Calculated properties

crystal	symmetry	case	experimental value	functional	remark	result
WO3	P-421m	interstitial O, in the growth that favours it most	-	r²SCAN with HSE06 band edges	The perfect crystal gains by a distortion that a defect or a carrier set off in another calculation, so it is probably unstable at 0 K, and these numbers are for the undistorted form	defect formation energy with E_F halfway between the VBM and CBM 2.51 eV
Pb2Ir2O7 pyrochlore	-	193Ir nuclear gamma resonance (NGR) spectrum	-	r2SCAN meta-GGA	-	quadrupole splitting (QS) at the Ir site -0.38 mm/s; V_zz(Ir) -2.47 ×10²¹ V/m²; EFG asymmetry (Ir) 0.00
Ba2V4Te3O18	C2/c	on the r2SCAN structure	-	G₀W₀@r²SCAN, plus r²SCAN's shift by spin-orbit coupling	-	computed band gap 4.71 eV
FeRh5Al4	#123	-	-	r²SCAN + SOC	-	magnetocrystalline anisotropy energy per unit volume -0.24 MJ/m³; magnetocrystalline anisotropy (MCA) -0.20 meV per magnetic atom
YWFe11	#44	-	-	r²SCAN + SOC	-	Y orbital moment for magnetization along the c axis 0.006 μ_B; W orbital moment for magnetization along the c axis 0.059 μ_B; m_orb(Y) for M ∥ b -0.010 μ_B; m_orb(W) for M ∥ b 0.061 μ_B
MgHf2O5	Cmcm	interstitial O	-	r²SCAN with HSE06 band edges	-	double donor level (2+/+) above E_v 0.45 eV
Zr2Pt3Au3	#155	-	-	r2SCAN meta-GGA	-	V_zz(Au) -24.4 ×10²¹ V/m²; EFG asymmetry (Au) 0.80; unsigned quadrupole coupling constant (QCC) of Au 322 MHz; highest Au NQR frequency 177 MHz
CsNa2Be6(BO3)5	#5	calculated at 300 K	-	r2SCAN meta-GGA	-	κ_ph ∥ a 1.6 W/m·K
MnNi5Se	P4/mmm	-	-	r²SCAN + SOC	-	Mn orbital moment for magnetization along the c axis 0.013 μ_B; Mn orbital moment for magnetization along the a axis 0.013 μ_B
YOF	P21/c	F vacancy, in the growth that favours it most	-	r²SCAN with HSE06 band edges	further charges may be stable	defect formation energy with E_F halfway between the VBM and CBM -0.29 eV
LuBiO4	C2/c	holes	-	HSE06 + SOC	-	Seebeck coefficient at 300 K and a carrier concentration of 1e+18 cm⁻³ 668 μV/K; Seebeck coefficient at 300 K and a carrier concentration of 1e+19 cm⁻³ 470 μV/K; Seebeck coefficient at 300 K and a carrier concentration of 1e+20 cm⁻³ 277 μV/K; Seebeck coefficient at 300 K and a carrier concentration of 1e+21 cm⁻³ 114 μV/K
Fe14RuIr	#65	-	-	r²SCAN + SOC	-	magnetocrystalline anisotropy energy per unit volume 0.61 MJ/m³; magnetocrystalline anisotropy (MCA) 0.053 meV per magnetic atom; μ₀H_K 0.64 T; magnetic hardness parameter 0.37; theoretical maximum energy product 885 kJ/m³
UOs2Si2	#139	-	-	r2SCAN meta-GGA	-	V_zz(Os) 7.78 ×10²¹ V/m²; EFG asymmetry (Os) 0.18; unsigned quadrupole coupling constant (QCC) of Os 162 MHz; highest Os NQR frequency 81.4 MHz
LiI	Fm-3m	-	LiI (Fm-3m): highest zone-centre phonon 144 cm⁻¹ (film, far-infrared transmission)	HSE06 hybrid DFT	without LO-TO splitting	highest phonon wavenumber at q = 0 (without LO–TO splitting) 114 cm^-1
LaPt2B	#180	-	-	r2SCAN meta-GGA	-	root mean square atomic displacement (La, ∥ c, 298 K) 0.084 Å; u_rms of La perpendicular to c at 298 K 0.083 Å; root mean square atomic displacement (Pt, ∥ c, 298 K) 0.088 Å; u_rms of Pt perpendicular to c at 298 K 0.090 Å; root mean square atomic displacement (B, ∥ c, 298 K) 0.099 Å; u_rms of B perpendicular to c at 298 K 0.088 Å
La6RuRhIn2	#148	-	-	r2SCAN meta-GGA	-	Pugh's ratio B/G 2.89
Sr3Ru2O9	#2	-	-	r2SCAN meta-GGA	-	width of the fully spin-polarized energy window below the VBM 0.15 eV; fully spin-polarised energy range at the bottom of the conduction band 0.19 eV
BaIr2Ge2	#139	-	-	r2SCAN meta-GGA	-	unsigned quadrupole coupling constant (QCC) of Ir 208 MHz; highest Ir NQR frequency 104 MHz
Dy3FeGaS7	#173	-	-	r²SCAN shifted to the HSE06 gap	-	long-wavelength refractive index 2.43; high-frequency dielectric constant 5.89; real part of the complex refractive index at 589 nm 2.53; long-wavelength birefringence 0.053; double refraction for 589 nm light 0.074; lowest photon energy with direct absorption coefficient α_dir ≥ 1 μm⁻¹ 2.86 eV
Tl2CuBr4	#123	-	-	r²SCAN+rVV10 shifted to the HSE06 gap	-	direct absorption coefficient at 589 nm 7.7 per μm
Bi2W2O9	#60	valence-band holes	-	r²SCAN + SOC	-	maximum PF/τ at 600 K 19 ×10¹⁰ W/(m K² s); maximum PF/τ at 900 K 23 ×10¹⁰ W/(m K² s)
Rb2AgHgF6	#225	-	-	r2SCAN meta-GGA	-	paramagnetic Curie–Weiss temperature 41 K
Sc3IrIn3Si2	#189	-	-	r2SCAN meta-GGA	-	V_zz(Ir) 5.10 ×10²¹ V/m²; EFG asymmetry (Ir) 0.00
BaGe4O9	#150	carbon dopant on an oxygen site, 6g position, fractional coordinates 0.25, 0.51, 0.33, growth environment where the defect forms most readily	-	r²SCAN with HSE06 band edges	further charges may be stable; The perfect crystal gains by a distortion that a defect or a carrier set off in another calculation, so it is probably unstable at 0 K, and these numbers are for the undistorted form	energy of formation for net charge +4 with the electron chemical potential at the VBM -5.54 eV; energy of formation for net charge +3 with the electron chemical potential at the VBM -3.08 eV; energy of formation for net charge +2 with the electron chemical potential at the VBM -1.19 eV; energy of formation for net charge +1 with the electron chemical potential at the VBM 1.50 eV
Mg4TiN4	#2	chromium dopant on a magnesium site, Wyckoff 2i, x = 0.25, y = 0.74, z = 0.5, growth conditions giving the defect its lowest formation energy	-	r²SCAN with HSE06 band edges	-	defect formation energy with E_F halfway between the VBM and CBM 0.37 eV
ZrP2	#62	-	-	HSE06 + SOC	-	undoped thermopower at 300 K with ∇T along c -9 μV/K; undoped thermopower at 600 K with ∇T along c -15 μV/K; undoped thermopower at 900 K with ∇T along c -18 μV/K
La5IrS4	#87	193Ir nuclear gamma resonance (NGR) spectrum	-	r²SCAN+rVV10	-	quadrupole splitting (QS) at the Ir site -5.49 mm/s; V_zz(Ir) -35.6 ×10²¹ V/m²; EFG asymmetry (Ir) 0.00
B1 NaF	-	-	C44 28.2 GPa (NaCl type, single crystal, 298 K)	SCAN	-	elastic tensor component C44 28.7 GPa; elastic tensor component C66 28.7 GPa
Ti5VIr2	P-4m2	-	-	r²SCAN + SOC	-	V orbital moment for magnetization along the a axis -0.015 μ_B
SrAgAs	#194	-	-	HSE06 + SOC	-	intrinsic S at 300 K -276 μV/K; intrinsic S at 600 K -161 μV/K; intrinsic S at 900 K -89 μV/K
K3Li2AlF9	#164	-	-	HSE06 hybrid DFT	-	maximum absolute site-projected moment within F spheres 0.34 μ_B
margarite-2M1 (CaAl4Si2O10(OH)2)	-	n-type carriers	-	HSE06 + SOC	-	maximum PF/τ at 300 K 2.8 ×10¹⁰ W/(m K² s); maximum PF/τ at 600 K 7.4 ×10¹⁰ W/(m K² s); maximum PF/τ at 900 K 13 ×10¹⁰ W/(m K² s)